Simulation summary

| Crystal | Symmetry | Method | Cell volume per atom [Å^3/atom] | experiment |
|---|---|---|---|---|
| orthorhombic F6 In2 O2 | Fmmm | r²SCAN+rVV10 | 16.9 | - |
| La2Rh3Cu7 | P2/m | r2SCAN | 15.8 | - |
| triclinic Ge4 Li10 O16 Zn3 | P1 | r2SCAN | 10.7 | - |
| cubic As1 Rb3 S3 | P2_13 | r²SCAN+rVV10 | 32.4 | - |
| orthorhombic Fe1 Pd2 Pt2 Rh1 | Pmc2_1 | r2SCAN | 14.5 | - |
| trigonal Bi1 Rb2 Sb1 Sn2 | P3m1 | r²SCAN+rVV10 | 39.1 | - |
| SrPd4Al8 | I4/mmm | r2SCAN | 16.5 | - |
| Sc2SiSe | P4/mmm | r2SCAN | 20.4 | - |
| monoclinic Ni5 Rh4 Zn1 | C2/m | r2SCAN | 12.3 | - |
| monoclinic Au7 Ca3 Ga4 | C2/m | r2SCAN | 19.9 | - |
| orthorhombic C7H7NO4Se | P2_12_12_1 | r²SCAN+rVV10 | 9.9 | - |
| Pd6Ag3Sb | P21/m | r2SCAN | 16.3 | - |
| Cu4AuZn5 | P4/mmm | r2SCAN | 13.1 | - |
| monoclinic As3 Ca2 | P2/c | r2SCAN | 24.1 | - |
| orthorhombic Cd1 Mg1 O4 Pd1 | Imma | r2SCAN | 12.0 | - |
| tetragonal Cu2 Sb1 | P4/nmm | r2SCAN | 16.1 | volume 16.28 Å³/atom (diffraction) |